PbEuTi₂O₆ in Cmmm | r2SCAN | E_form: -2.99 eV per atom
HfBr2Cl in Amm2 | HSEsol | E_form: -1.62 eV per atom
GaTeI in P2₁/c | PBE | average volume per atom: 40.5 Å³ per atom
anti-Ruddlesden–Popper Ba₄As₂O in I4/mmm | r2SCAN+rVV10 | average volume per atom: 32.5 Å³ per atom
Sc2ZrS5 in C2/m | r2SCAN | D_calc: 3.14 g cm⁻³ | formation energy with respect to competing phases: 21 meV atom⁻¹ | cohesive energy: 5.59 eV per atom
V3Te4 in C2/m | PBE | average volume per atom: 23.3 Å³ per atom; vs observed: volume = 22.29 Å³/atom (diffraction)
angelellite (Fe₄O₃(AsO₄)₂) | r2SCAN+U | D_calc: 4.78 g cm⁻³ | formation energy with respect to competing phases: -1 meV atom⁻¹; vs observed: density = 4.87 g/cm³ (angelellite)
Co₂MnF₆ in Immm | r2SCAN+rVV10 | shear elastic modulus: 47 GPa | tensile modulus: 126 GPa
Sr2Mg2Mn2Sn3 in I4mm | r2SCAN | average volume per atom: 27.4 Å³ per atom
C₃O₃N₃Cl₃ in Pbcn | r2SCAN+D4 | theoretical E_g: 3.65 eV
Mg₂TaN₃ in Cc | r2SCAN | total magnetic moment per atom: 0.00 μ_B/atom
Zr₃Pd₃Ga₂Te in P3m1 | r2SCAN | E_form: -0.75 eV per atom
YTaO₃(TeO₃) in P2₁ | PBE | E_form: -2.44 eV per atom
FeInO₃ in R3m | r2SCAN+U+rVV10 | spin-spiral stabilization energy relative to the most stable collinear configuration: 13.2 meV per magnetic atom | spin-spiral rotation angle per unit length: 359 ° per nm | modulation period of the spiral spin structure: 10 angstrom | angular deviation δθ from collinearity for the nearest twisted spin pair in the magnetic spiral: 61 degrees
NiSO4·H2O in C2/c | r2SCAN+U+rVV10 | total magnetic moment per atom: 0.00 μ_B/atom
NH₂TeF₅ in P2₁ | r2SCAN+D4 | D_calc: 3.64 g cm⁻³ | formation energy with respect to competing phases: 206 meV atom⁻¹
BiBeO₂Cl in C222₁ | G0W0 from r2SCAN (with r2SCAN's spin-orbit coupling added) | theoretical lowest direct G₀W₀ quasiparticle gap including SOC: 4.18 eV | theoretical offset of the smallest direct gap above the band gap in G0W0 with SOC: 0.38 eV
Bi₈B₂₇O₃₆F₉ in P1 | r2SCAN+rVV10 | incompressibility: 41 GPa
K₂ZnS₂ in Ibam | derived from G0W0 with the Bethe-Salpeter equation (from r2SCAN) | theoretical optical bandgap mismatch relative to a target of 3.9 eV: 0.42 eV
CsK₂Lu₃O₆ in C2/m | HSE06 | average volume per atom: 16.2 Å³ per atom
NaSc₃O₂N₂ in R-3m | r2SCAN | theoretical E_g: 1.66 eV
EuO(OH) in R-3m | r2SCAN | D_calc: 5.82 g cm⁻³ | cohesive energy: 4.91 eV per atom
beta-Al₂TiO₅ | HSE06 | theoretical smallest direct band-gap energy E_g,dir: 5.01 eV
SrMgTiO₄ in I-4 | r2SCANh | theoretical E_g: 6.16 eV